r²SCAN predicts that Mg<sub>2</sub>TiNb<sub>2</sub>In (Amm2) (1/1 SL) (remark: doubtful: it includes the strain energy of another functional's geometry) has a formation energy of 0.16 eV per atom.

r²SCAN gives ErIrSi<sub>3</sub> (I4mm) a formation energy of -0.82 eV per atom.

LDA gives Mo<sub>3</sub>Mg (Pm-3n) (remark: doubtful: it includes the strain energy of another functional's geometry) a formation energy of 0.35 eV per atom.

optB88-vdW predicts that Yb<sub>2</sub>PdPtSb<sub>2</sub> (P-4m2) (1/1 SL) (remark: doubtful: it includes the strain energy of another functional's geometry) has a formation energy of -0.96 eV per atom.

MACE-MPA-0 (machine-learned potential) predicts that FePdNi<sub>2</sub> (P4/mmm) has a formation energy of -0.05 eV per atom.

PET-OMat-S (machine-learned potential) predicts that GdIr<sub>3</sub>C (Pm-3m) has a formation energy of -0.22 eV per atom.

PET-MAD-S 1.6 (machine-learned potential) predicts that In<sub>2</sub>BiAs (P-4m2) has a formation energy of -0.20 eV per atom.

PET-OMAD-S (machine-learned potential) predicts that AlB2-type CaSi<sub>2</sub> has a formation energy of -0.40 eV per atom. Experimentally, CaSi2 (C12, R-3m) has a formation enthalpy of -151 kJ/mol (298 K).

r2SCAN-L predicts that W<sub>2</sub>IrPt (P2/m) (4/4 SL) (remark: doubtful: it includes the strain energy of another functional's geometry) has a formation energy of -0.23 eV per atom.

rSCAN predicts that SrPdAu<sub>4</sub> (P-6m2) (remark: doubtful: it includes the strain energy of another functional's geometry) has a formation energy of -0.51 eV per atom.

MACE-MPA-0 (machine-learned potential) predicts that tetragonal BaO<sub>2</sub> has a formation energy of -2.04 eV per atom. Experiment gives BaO2 (I4/mmm) a formation enthalpy of -629.7 kJ/mol (298 K).

GGA-PBEsol predicts that Ti2AlInN (P2/m) (1 + 1 superlattice) has a formation energy of -0.94 eV per atom.

GGA-PBEsol gives AlB2-type NbB2 (P6/mmm) a formation energy of -0.79 eV per atom. Experimentally, it has a formation enthalpy of -198 kJ/mol (298 K, calorimetry).

SevenNet-0 (machine-learned potential) gives T-YTaO<sub>4</sub> (I4<sub>1</sub>/a) a formation energy of -3.28 eV per atom. In experiments on YTaO4 (M' monoclinic, P2/c), the formation enthalpy is -2067 kJ/mol (powder, 298 K, oxide melt solution calorimetry with literature oxide enthalpies).

GGA-PBEsol predicts that Ni<sub>4</sub>CuAu (P-3m1) (1/1 SL) has a formation energy of 0.15 eV per atom.

vdW-DF2 gives MgZnC<sub>3</sub> (P2/c) (2/2 SL) a formation energy of 0.10 eV per atom.

GGA-PBEsol predicts that Co<sub>2</sub>HfGe<sub>2</sub> (I4/mmm) has a formation energy of -0.49 eV per atom.

RPA@r2SCAN gives TiPd<sub>2</sub> (I4/mmm) (remark: doubtful: it includes the strain energy of another functional's geometry) a formation energy of -0.64 eV per atom.

r²SCAN gives CePt<sub>4</sub> (I4/mmm) a formation energy of -0.64 eV per atom.

MACE-MPA-0 (machine-learned potential) gives Ce<sub>2</sub>Co<sub>2</sub>SiGeH<sub>2</sub> (P4mm) (1/1 SL) a formation energy of -0.70 eV per atom.

LDA gives CrMoP2 (P-3m1) (1 + 1 superlattice) a formation energy of -0.67 eV per atom.

PBEsol+D3(BJ)-ATM predicts that TiNbC (P-3m1) (4/4 SL) has a formation energy of -0.59 eV per atom.

r2SCAN-L predicts that AuAl (P21/m) (remark: doubtful: it includes the strain energy of another functional's geometry) has a formation energy of -0.33 eV per atom. In the lab, AuAl (phase not stated) shows a formation enthalpy of -77.4 kJ/mol (assumed ordered).

AM05 predicts that HfZrIn<sub>6</sub> (I4mm) (1/1 SL) (remark: doubtful: it includes the strain energy of another functional's geometry) has a formation energy of -0.21 eV per atom.

vdW-DF-cx predicts that RbTlK<sub>2</sub>Cd<sub>2</sub>O<sub>4</sub> (P4mm) (1/1 SL) (remark: doubtful: it includes the strain energy of another functional's geometry) has a formation energy of -1.10 eV per atom.

BLYP gives InNbO<sub>4</sub> (P2<sub>1</sub>2<sub>1</sub>2) (remark: doubtful: it includes the strain energy of another functional's geometry) a formation energy of -2.26 eV per atom.

LAK predicts that TaNbGaC (Pm) (1 + 1 superlattice) (remark: doubtful: it includes the strain energy of another functional's geometry) has a formation energy of -0.55 eV per atom.

r²SCAN predicts that Zr<sub>4</sub>C (Pm-3m) has a formation energy of -0.32 eV per atom.

r²SCAN predicts that Zr2TaVN2 (P4mm) has a formation energy of -1.36 eV per atom.

GGA-PBEsol gives Pd<sub>2</sub>Pt<sub>2</sub>CoNi (P2<sub>1</sub>/m) (2/2 SL) a formation energy of -0.05 eV per atom.

GGA-PBEsol predicts that Ni<sub>2</sub>Cu (P-3m1) has a formation energy of 0.02 eV per atom.

r²SCAN predicts that Ba<sub>6</sub>SnGeO<sub>2</sub> (P4/mmm) (1/1 SL) has a formation energy of -1.57 eV per atom.